Calculated properties

| formula | symmetry | case | method | V/N [Å³/atom] | experiment |
|---|---|---|---|---|---|
| Ni<sub>2</sub>Ge | Pnma | - | PET-OMat-S (machine-learned potential) | 11.9 | - |
| NiFe | Pm-3m | - | PBEsol | 11.1 | NiFe (P4/mmm): volume = 11.49 Å³/atom (diffraction) |
| 1T-TaSe<sub>2</sub> | - | - | vdW-DF-C09 | 21.6 | TaSe2 (P63/mmc): volume = 21.67 Å³/atom (diffraction) |
| MgV2O2F8 | C2/m | +1% biaxial strain in the (001) plane | PET-OMAD-S+D3(BJ) (machine-learned potential) | 14.1 | - |